First-principles data

Experimentally, Cu3PSe4 (Pmn21) has a volume of 20.39 Å³/atom (diffraction). When copper selenophosphate (space group P4̄3m) is calculated with HSE03, the volume per atom is 20.9 Å3/atom. We ran HSE06 on Nb₂Ta₂ZrHf₃Ge₄ (space group C2) and found that its volume per atom is 18.3 Å3/atom.